Computed values

Crystal & Space group & System & Theory & Remark & Electron affinity χ [eV] & experiment \\
\hline
In2GaSbAs2 & P3m1 & (11-20) surface, 8.6 Å film & DFT (PBEsol) & - & 4.0 & - \\
BN (boron nitride) & F$\bar{4}$3m & (110) face, 12.8 Å thick layer & DFT (LDA) & - & 4.6 & BN (cubic, F-43m): electron affinity -0.3 eV \\
(11$\bar{2}$0)-oriented RbLuSe$_2$ surface & R$\bar{3}$m & 8.3 Å thick layer & DFT (PBE) & - & 2.3 & - \\
Ga2TeSe & P3m1 & sheet, 2 layers & HSE06@PBE & doubtful & 3.6 & - \\
(100)-oriented θ-alumina surface & - & 11.6 Å thick layer & PBE0@PBE & - & 1.9 & Al2O3 (phase not stated): electron affinity 1.92 eV \\
(100)-oriented ordered AlP$_{0.6}$As$_{0.4}$ surface & Imm2 & 5.9 Å thick layer & DFT (r2SCAN) & - & 5.1 & - \\
(100)-oriented In$_2$AlAs$_3$ surface & I$\bar{4}$m2 & 10.5 Å thick layer & DFT (PBE) & - & 4.1 & - \\
(010)-oriented ordered LiGa$_{0.5}$Al$_{0.5}$O$_2$ surface & C2/m & 7.2 Å thick layer & PBEsol+D3(BJ) & - & 3.3 & - \\
(11$\bar{2}$0)-oriented ordered In$_{0.5}$Ga$_{0.5}$P surface & P3m1 & 8.0 Å thick layer & DFT (PBEsol) & - & 3.8 & - \\
(11$\bar{2}$0)-oriented ordered Ge$_{0.25}$Si$_{0.75}$ surface & R3m & H-terminated 5.8 Å slab & HSE06@PBE & - & 3.0 & - \\
skippenite (Bi$_2$Se$_2$Te) & R$\bar{3}$m & ultrathin sheet, number of layers: 2 & PBEsol+D3(BJ) & - & 4.7 & - \\
(010)-oriented ordered Al$_{0.5}$Ga$_{0.5}$As surface & Cm & 6.0 Å thick layer & optB88-vdW & - & 4.5 & - \\
2H ε-gallium selenide & - & ultrathin sheet, 1-layer & rev-vdW-DF2 & - & 4.1 & GaSe (phase not stated): electron affinity 3.35 eV \\
(11$\bar{2}$0)-oriented ordered Si$_{0.5}$Ge$_{0.5}$ surface & P3m1 & H-terminated 7.9 Å slab & hybrid DFT (HSE06) & - & 3.1 & - \\
low cristobalite (silica) & - & (001) face, 8.8 Å thick layer & DFT (PBEsol) & - & 4.4 & SiO2 (amorphous): electron affinity 0.9 eV (298 K) \\
InS (indium monosulfide) & - & ultrathin sheet & hybrid DFT (HSE06) & - & 4.3 & - \\
Nb$_2$O$_5$ (niobium pentoxide) & Pmmn & (010) face, 19.3 Å thick layer & LAK & - & 4.5 & Nb2O5 (phase not stated): electron affinity 4.25 eV \\
ZnSiN$_2$ (zinc silicon nitride) & R3m & (11$\bar{2}$0) face, 6.1 Å thick layer & HSE06@PBE & - & 3.9 & - \\
wakefieldite (yttrium orthovanadate) & - & (110) face, 7.5 Å thick layer & LDA+U & - & 4.7 & - \\
AgP$_2$BiSe$_6$ & R$\bar{3}$ & ultrathin sheet, number of layers: 2 & r2SCAN+D3(BJ) & - & 3.9 & - \\
Al6As2PSb3 & Cm & (010) surface, 18.7 Å film & hybrid DFT (HSE06) & - & 4.2 & - \\
(100)-oriented HfNbNO$_3$ surface & P2$_1$ & 14.9 Å thick layer & DFT (PBEsol) & - & 4.5 & - \\
(100)-oriented B$_3$Al$_2$As$_5$ surface & C2 & 4.1 Å thick layer & DFT (r2SCAN) & - & 4.3 & - \\
(110)-oriented zinc blende ZnS surface & F$\bar{4}$3m & 5.7 Å thick layer & r2SCAN+rVV10 & - & 3.4 & electron affinity 3.8 eV ((110) face, photoemission ionisation energy minus band gap) \\
P$_2$Se$_3$ (diphosphorus triselenide) & P2$_1$/c & ultrathin sheet, number of layers: 3 & hybrid DFT (HSE06) & - & 3.5 & - \\
(001)-oriented CdBiS$_2$Cl surface & Pnma & 12.5 Å thick layer & HSE06@PBE & - & 3.8 & - \\
Ba$_2$SnO$_4$ (barium orthostannate) & - & film, in (001) orientation,, ≈13 Å thick, Ba → Sr substitution at the outermost Ba sites & DFT (LDA) & - & 2.0 & - \\
1T-SnSSe & - & ultrathin sheet, 1-layer & DFT (LDA) & doubtful & 5.4 & - \\
Sn$_3$SSe$_5$ & R3 & ultrathin sheet, number of layers: 2 & PBE+D3(BJ) & doubtful & 5.2 & - \\
(100)-oriented Sc$_3$In$_2$AlN$_6$ surface & C2/m & 9.5 Å thick layer & revPBE & - & 3.1 & - \\
WMoSe3Te & - & sheet & DFT (PBE) & doubtful & 4.0 & - \\
(100)-oriented MgZn$_2$S$_2$Se surface & I$\bar{4}$m2 & 6.0 Å thick layer & DFT (PBE) & - & 3.6 & - \\